monoclinic Cu2GeS3 (Cc): theory against experiment

Debye temperature: calculated: r2SCAN0 361 K; SCAN 362 K; DFT (LDA) 368 K; optB86b-vdW 338 K; DFT (r2SCAN) 359 K; vdW-DF3-opt2 339 K; PBE0 356 K; hybrid DFT (HSE06) 354 K; rVV10 333 K; DFT (PBEsol) 355 K; OFR2 348 K; revPBE+D3 338 K; DFT (PBE) 344 K; AM05 357 K | lab: 254 K (300 K); 252 K
Longitudinal speed of sound: calculated: revPBE 5.05 km/s; vdW-DF3-opt2 5.23 km/s; SCAN 5.45 km/s; optB88-vdW 5.16 km/s; OFR2 5.31 km/s; DFT (PBE) 5.19 km/s; rev-vdW-DF2 5.2 km/s; DFT (LDA) 5.59 km/s; DFT (r2SCAN) 5.42 km/s; BLYP 4.96 km/s; vdW-DF-cx 5.28 km/s; optB86b-vdW 5.23 km/s; DFT (PBEsol) 5.42 km/s; LAK 5.42 km/s | lab: 5.66 km/s (298 K, ultrasonic)
Formation energy: calculated: hybrid DFT (HSE06) -0.434 eV/atom; B3LYP -0.438 eV/atom; SCAN -0.397 eV/atom; DFT (r2SCAN) -0.41 eV/atom; BEEF-vdW -0.324 eV/atom; r2SCAN+rVV10 -0.413 eV/atom; DFT (LDA) -0.447 eV/atom; vdW-DF-cx -0.353 eV/atom; DFT (PBE) -0.329 eV/atom; DFT (PBEsol) -0.371 eV/atom; vdW-DF3-opt2 -0.369 eV/atom; BLYP -0.346 eV/atom; PBE0 -0.442 eV/atom; OFR2 -0.36 eV/atom | lab: -213.7 kJ/mol, or -0.3691 eV/atom (formation enthalpy, 298 K, EMF with Cu4RbCl3I2 solid electrolyte); -214 kJ/mol, or -0.369 eV per atom (formation enthalpy, by electromotive force measurements)